{"formula": "Fe", "sg": "I4/mmm", "observed": "Fe (fcc, Fm-3m): ordered moment 0.7 μB (for Fe, metastable fcc phase)", "xc": "PW91", "DOS within ~0.4 eV of EF [states/eV per atom]": 1.390, "maximum local spin moment [Bohr magnetons]": 1.361}
{"formula": "hexagonal zinc sulphide (ZnS)", "sg": "P6_222, No. 180", "observed": "ZnS (P63mc): volume 19.81 Å³/atom (diffraction)", "xc": "Stillinger-Weber (force field)", "remark": "doubtful: it relaxed to a cell whose proportions differ from the given one's by over 8%", "V/N [Å³/atom]": 18.5}
{"formula": "Ga4AsSb3", "sg": "P-43m", "xc": "LDA+SOC", "remark": "doubtful", "DOS within ~0.2 eV of EF [states/eV per atom]": 0.031}
{"formula": "Cd3Hg3Be5ZnS12", "sg": "P31m", "case": "-4.5% biaxial strain in the (0001) plane, other dimensions held", "xc": "DFT-PBE", "harmonic average of the effective mass of holes over crystal directions [mₑ]": 0.384, "strain-induced change in total energy [meV per atom]": 36.88, "avg. in-plane stress (+ = tension) [GPa]": -6.823}